Simulation summary

1. Zn4O3S (I-42m), at 4 GPa: optB88-vdW computed minimum direct band gap 0.851 eV
2. TlAgTe (P-6m2): DFT-HSE06 computed minimum direct band gap 0.842 eV
3. sodium disulfide (NaS) (R3m), cell parameters taken from NaSe: evGW0@r2SCAN computed minimum direct band gap 3.555 eV
4. strontium oxide (SrO) (P63mc): CAM-B3LYP computed minimum direct band gap 7.480 eV; vs lab value: SrO (phase not stated): smallest direct gap 5.79 eV (2 K, at X)
5. ZnSr2BaSi2O8 (P-3m1): DFT-HSE06 computed minimum direct band gap 6.458 eV
6. Hf2Na2O5 (C2/m), ε_[100] = +0.75%, uniaxial: DFT-PBEsol computed minimum direct band gap 3.523 eV
7. ZnTa2O6 (P42/mnm), +3% uniaxial strain along [001]: AM05 computed minimum direct band gap 2.647 eV; vs lab value: unstrained ZnTa2O6 (Pbcn): band gap 4.36 eV
8. NaSbSe3 (C2/m): HLE17 computed minimum direct band gap 1.258 eV
9. GaMn2AgTe4 (I-42m): HISS computed minimum direct band gap 2.558 eV, hole eff. mass (directional harmonic avg.) 0.510 m0, polycrystalline shear modulus in the Voigt-Reuss-Hill approximation 15.70 GPa, Young's modulus (Voigt–Reuss–Hill average) 42.07 GPa, largest atomic spin magnetic moment 4.659 Bohr magnetons, νH 0.340
10. Cd2YAsO6 (R3): DFT-HSE06 computed minimum direct band gap 3.579 eV
11. Hg3CdTe4 (I-42m): HSE12 computed minimum direct band gap 0.518 eV
12. B3P2Sb (P3m1): HSEsol computed minimum direct band gap 1.879 eV
13. Th2N2Se (P-3m1), +2% strain along the [1-100] axis, no transverse cell relaxation: DFT-HSE06 computed minimum direct band gap 2.439 eV
14. ZnCdK2F6 (Fm-3m): evGW0@r2SCAN computed minimum direct band gap 7.539 eV
15. SiSSe (Ima2), biaxially strained by -1% in the (010) plane: B1WC computed minimum direct band gap 3.831 eV
16. LuNa2GaS4 (I-4), on the lattice of LuAg2GaS4: optB88-vdW+U computed minimum direct band gap 2.947 eV
17. Al2In2Sc3N7 (R-3m), biaxially strained by -2% in the (0001) plane: TASK computed minimum direct band gap 1.862 eV
18. MoZn3O6 (R3): DFT-HSE06 computed minimum direct band gap 3.235 eV, hole eff. mass (directional harmonic avg.) 1.071 m0
19. Ga2Al3InN6 (Cm), biaxially strained by +3% in the (001) plane: DFT-HSE06 computed minimum direct band gap 3.272 eV
20. PbGaIO6 (P312), biaxially strained by +0.5% in the (0001) plane: evGW0@r2SCAN computed minimum direct band gap 4.627 eV
21. HfMgN2 (R-3m), cell parameters taken from MgTiN2: B3PW91 computed minimum direct band gap 3.411 eV
22. Sc3O4Br (P4/mmm): DFT-HSE06 computed minimum direct band gap 3.042 eV
23. AlGa3As2Sb2 (Pmm2), biaxially strained by +0.8% in the (100) plane: DFT-HSE06 computed minimum direct band gap 0.694 eV, strain energy per atom 1.396 meV/atom, ⟨σ∥⟩ (tension positive) 1.069 GPa
24. NaYS2 (R-3m): DFT-r2SCAN computed minimum direct band gap 3.543 eV
25. AlIn4P5 (I-4m2): DFT-HSE06 computed minimum direct band gap 1.780 eV; vs lab value: Al0.2In0.8P (P63mc): band gap 1.8 eV (nanostructure, 300 K, broad cathodoluminescence peak assigned to the shell)
26. In3Ga5Sb8 (P3m1): r2SCANh computed minimum direct band gap 0.303 eV
27. Ni2Ti2GeSi (R3m), cell parameters taken from Ti2Pt2GeSi: DFT-r2SCAN computed minimum direct band gap 1.061 eV
28. K2Li2SeTe (P4mm): HISS computed minimum direct band gap 3.608 eV, polycrystalline shear modulus in the Voigt-Reuss-Hill approximation 14.73 GPa, Young's modulus (Voigt–Reuss–Hill average) 36.56 GPa, elastic stiffness constant C11 47.24 GPa, elastic stiffness constant C12 9.32 GPa, elastic stiffness constant C13 15.62 GPa
29. Cs2H2FCl3 (Fmm2), ε_[100] = +2.4%, uniaxial: DFT-HSE06 computed minimum direct band gap 6.059 eV
30. tritin tetroxide (Sn3O4) (P21/c): DFT-HSE06 computed minimum direct band gap 3.051 eV
31. BiInBa (P3m1): rSCAN computed minimum direct band gap 0.625 eV
32. Zr2HfGeO8 (P-42m): rev-vdW-DF2 computed minimum direct band gap 3.885 eV